PET-MAD-S 1.6 (machine-learned potential) predicts that TlW$_6$O$_{18}$ [P6mm, no. 183] has a volume of 14.5 A^3/atom.

DFT-LDA predicts that AlB2-type titanium diboride has a volume of 8.2 A^3/atom. In the lab, it shows a volume of 8.55 Å³/atom (diffraction).

GGA-PBEsol gives Mg$_5$HgSTe$_2$Se$_3$ [Cm, no. 8] ((100) plane strained biaxially by +1.2%) a volume of 28.4 A^3/atom.

GGA-PBEsol gives TiNbCo$_4$ [F$\bar{4}$3m, no. 216] ((111) plane strained biaxially by +3.6%) a volume of 12.6 A^3/atom.